How well do first-principles methods describe LaPdSb3 (Pbcm)?

Volume
- calculated, r²SCAN+rVV10: 26.03 Å³/atom
- lab: 25.63 Å³/atom (298 K, diffraction)